Simulation summary

According to LDA, In4Bi3P (space group P-43m) has an average volume per atom of 33.0 A^3/atom.

At the optB86b-vdW level, 1T-HfSe2 (space group P-3m1) (+3% shear strain between [1-100] and [0001]) shows a total energy per atom referenced to zero strain of 0.791 meV per atom and a shearing stress of 0.325 GPa.

According to PBEsol, Li2TaBiO6 (space group R3, rhombohedral) has an average volume per atom of 11.0 A^3/atom.

At the rev-vdW-DF2 level, ZrTaSnS6 (space group P3m1, trigonal) (same cell size and shape as ZrTaSnSe6) shows a N(E) within ~0.2 eV of EF of 0.329 states/eV per atom.

According to AFQMC, BiAlSe3 (space group R3m, rhombohedral) has a cohesive energy of 3.459 eV/atom.

At the vdW-DF-cx level, tungsten triselenide (WSe3) (space group Pm-3m, cubic) (under biaxial strain of +2.4% in the (001) plane) (remark: doubtful) shows a lowest zone-center optical phonon frequency (negative if imaginary) of -89.09 cm-1.

At the PBEsol level, ScGaAl2N4 (space group Cm) shows a shortest bond length from Al to its first coordination sphere of 1.880 angstrom and a maximum first-shell Al–neighbour separation r_max of 1.963 angstrom.

According to PBEsol, Ag2SbGaO4 (space group P-3m1, trigonal) has a computed direct gap Eg,dir of 1.035 eV.

According to PBEsol, ordered AlP0.2Sb0.8 (space group R3m, rhombohedral) has a lowest zone-center optical phonon frequency (negative if imaginary) of 37.68 cm-1, a direction-averaged lattice contribution to the thermal conductivity at 300 K of 19.11 W/mK, a κph(300 K) perpendicular to the c axis of 20.86 W/mK and an isotopically pure lattice thermal conductivity κ_pure at 300 K, averaged over x, y and z of 19.36 W/mK.

According to vdW-DF2, VFeIrPt (space group Pmmm, orthorhombic) (remark: doubtful) has an average volume per atom of 15.0 A^3/atom.

At the HSE06 level, ordered Al0.25In0.75P (space group Pm-3m, cubic) shows a N(E) within ~0.2 eV of EF of 0.464 states/eV per atom.

According to r²SCAN+SOC, ordered In0.25Al0.75 (space group Cmmm, orthorhombic) (remark: doubtful) has a ⟨vF⟩ of 12.62 10⁵ m/s.

At the r²SCAN level, TiCoSi (space group P4/nmm, tetragonal) shows a lowest zone-center optical phonon frequency (negative if imaginary) of 172.2 cm-1.

At the vdW-DF level, ZnIn2GeO6 (space group R-3, rhombohedral) (remark: doubtful: it includes the strain energy of another functional's geometry) shows a formation energy per atom of -1.45 eV/atom.

At the PET-MAD-S 1.6 (machine-learned potential) level, Rb2InBiI6 (space group R-3, rhombohedral) (under biaxial strain of -1.2% in the (11-20) plane) shows a total energy per atom referenced to zero strain of -2.093 meV per atom and a mean biaxial stress (tension positive) of -0.132 GPa.

At the r²SCAN level, Sc2CS (space group R3m) (+2% biaxial strain in the (0001) plane) shows an average volume per atom of 16.0 A^3/atom.

At the PBEsol level, GaAl4PAs4 (space group Imm2, orthorhombic) (at p = 3 GPa) shows a lowest zone-center optical phonon frequency (negative if imaginary) of 70.98 cm-1, an average high-frequency dielectric constant of 9.654 and a directionally averaged long-wavelength refractive index of 3.107.

At the HSE06 level, Hf2SnSb3 (space group P-4m2, tetragonal) (under biaxial strain of +1.5% in the (100) plane) shows a computed electronic band gap of 0.00 eV.

According to r²SCAN+D4, MgCdZnO3 (space group P-3m1, trigonal) (uniaxial [0001] strain of -3%, laterally clamped) (remark: without LO-TO splitting) has a top zone-centre optical mode of 636 cm-1.

At the B1WC level, NaLiK2S2 (space group C2, monoclinic) shows a computed direct gap Eg,dir of 3.304 eV.

According to WC, In5AlN3P3 (space group P3m1, trigonal) has a formation energy per atom of -0.15 eV/atom.

According to LDA, black P (space group Cmce) (remark: without LO-TO splitting) has a top zone-centre optical mode of 464 cm-1. Experimentally, it has a highest zone-centre phonon of 467 cm⁻¹ (orthorhombic A17 black phosphorus, Raman).

At the PBEsol level, CoNi2 (space group I4/mmm, tetragonal) ((001) plane strained biaxially by +1%, remaining dimensions unchanged) shows a computed electronic band gap of 0.00 eV.

According to HISS, BaEuRu2Ir2Ge4 (space group C222, orthorhombic) has a net spin moment of 0.71 μ_B/atom.